## ThNF (No. 166), +1.5% biaxial strain in the (0001) plane
SevenNet-0 (machine-learned potential) results
remark: without LO-TO splitting
maximum zone-center phonon frequency (no LO-TO splitting): 547 cm⁻¹

## In₂GeS (No. 166)
PET-MAD-S 1.6 (machine-learned potential) results
remark: without LO-TO splitting
maximum zone-center phonon frequency (no LO-TO splitting): 173 cm⁻¹

## Sc₄InAl (No. 187)
PET-OMat-S (machine-learned potential) results
remark: without LO-TO splitting
maximum zone-center phonon frequency (no LO-TO splitting): 271 cm⁻¹

## BaPO3 (C2/m)
MACE-MPA-0 (machine-learned potential) results
remark: without LO-TO splitting
maximum zone-center phonon frequency (no LO-TO splitting): 870 cm⁻¹

## Sr2CaInC (P4/mmm)
r2SCAN results
remark: without LO-TO splitting
maximum zone-center phonon frequency (no LO-TO splitting): 299 cm⁻¹

## Pt₃Au₂Cu (No. 164)
EAM (force field) results
remark: without LO-TO splitting
maximum zone-center phonon frequency (no LO-TO splitting): 229 cm⁻¹

## CaS₃ (No. 41)
PBEsol results
remark: without LO-TO splitting
maximum zone-center phonon frequency (no LO-TO splitting): 479 cm⁻¹

## KIrS₂ (No. 160), +3% uniaxial strain along [0001], other dimensions held
HSE06 results
remark: without LO-TO splitting
maximum zone-center phonon frequency (no LO-TO splitting): 343 cm⁻¹

## Zr₂PdIn (No. 123)
SevenNet-l3i5 (machine-learned potential) results
remark: without LO-TO splitting
maximum zone-center phonon frequency (no LO-TO splitting): 147 cm⁻¹

## SnSiO₄ (No. 30)
LDA results
remark: without LO-TO splitting
maximum zone-center phonon frequency (no LO-TO splitting): 840 cm⁻¹

## HfO2 (P42/nmc), +1% uniaxial strain along [110]
PBEsol results
remark: without LO-TO splitting
maximum zone-center phonon frequency (no LO-TO splitting): 656 cm⁻¹
experiment: unstrained HfO2 (P21/c): highest zone-centre phonon = 773 cm⁻¹ (Raman scattering)

## BaMgAu₂ (No. 166)
PBEsol results
remark: without LO-TO splitting
maximum zone-center phonon frequency (no LO-TO splitting): 256 cm⁻¹

## Rb2AuBi (Cmcm)
HSE06 results
remark: without LO-TO splitting
maximum zone-center phonon frequency (no LO-TO splitting): 147 cm⁻¹

## Ga₂Al₃As₅ (No. 160), at 4 GPa
r2SCAN results
remark: without LO-TO splitting
maximum zone-center phonon frequency (no LO-TO splitting): 406 cm⁻¹

## RbNaH₂I₄ (No. 23)
HISS results
remark: without LO-TO splitting
maximum zone-center phonon frequency (no LO-TO splitting): 664 cm⁻¹

## LuAlTa₂O₈ (No. 65)
MACE-MPA-0 (machine-learned potential) results
remark: without LO-TO splitting
maximum zone-center phonon frequency (no LO-TO splitting): 788 cm⁻¹

## V₂S₃ (No. 167)
r2SCAN results
remark: without LO-TO splitting
maximum zone-center phonon frequency (no LO-TO splitting): 428 cm⁻¹

## HfZr₄S₃Se₇ (No. 156), +3% uniaxial strain along [11-20], other dimensions held
rVV10 results
remark: without LO-TO splitting
maximum zone-center phonon frequency (no LO-TO splitting): 294 cm⁻¹

## B19 TiPt (Pmma)
HSE06 results
remark: without LO-TO splitting
maximum zone-center phonon frequency (no LO-TO splitting): 260 cm⁻¹

## MgPb3Se3Te (R3m)
PBEsol results
remark: without LO-TO splitting
maximum zone-center phonon frequency (no LO-TO splitting): 282 cm⁻¹

## InGaS₂ (No. 160), +1% uniaxial strain along [0001]
HSE06+D3(BJ) results
remark: without LO-TO splitting
maximum zone-center phonon frequency (no LO-TO splitting): 350 cm⁻¹

## Zr4CN (Cmmm), -2% biaxial strain in the (010) plane
HSE06 results
remark: without LO-TO splitting
maximum zone-center phonon frequency (no LO-TO splitting): 630 cm⁻¹

## Pt₃Hg₂ (No. 164)
SevenNet-l3i5 (machine-learned potential) results
remark: without LO-TO splitting
maximum zone-center phonon frequency (no LO-TO splitting): 136 cm⁻¹

## Bi₂Te₂O₇ (No. 12), +2% uniaxial strain along [100]
PBEsol results
remark: without LO-TO splitting
maximum zone-center phonon frequency (no LO-TO splitting): 674 cm⁻¹

## In2AlN2Sb (P3m1)
PBEsol results
remark: without LO-TO splitting
maximum zone-center phonon frequency (no LO-TO splitting): 764 cm⁻¹

## Na₂MgSnSe₄ (No. 82), at 2 GPa
r2SCAN results
remark: without LO-TO splitting
maximum zone-center phonon frequency (no LO-TO splitting): 327 cm⁻¹

## Mg₂CoSn (No. 194), -2% uniaxial strain along [11-20]
SevenNet-0 (machine-learned potential) results
remark: without LO-TO splitting
maximum zone-center phonon frequency (no LO-TO splitting): 288 cm⁻¹

## HfPdCoSi2 (I-4m2)
PET-OMat-S (machine-learned potential) results
remark: without LO-TO splitting
maximum zone-center phonon frequency (no LO-TO splitting): 520 cm⁻¹

## GeAsSe (No. 52), +1.5% uniaxial strain along [010]
r2SCAN+D3(BJ) results
remark: without LO-TO splitting
maximum zone-center phonon frequency (no LO-TO splitting): 322 cm⁻¹

## FeB (No. 187), +0.75% biaxial strain in the (11-20) plane
r2SCAN results
remark: without LO-TO splitting
maximum zone-center phonon frequency (no LO-TO splitting): 621 cm⁻¹

## CrCo₂Al (No. 225), +2% biaxial strain in the (001) plane, other dimensions held
PBEsol results
remark: without LO-TO splitting
maximum zone-center phonon frequency (no LO-TO splitting): 343 cm⁻¹

## Co3Si (Fm-3m)
HSE06 results
remark: without LO-TO splitting
maximum zone-center phonon frequency (no LO-TO splitting): 316 cm⁻¹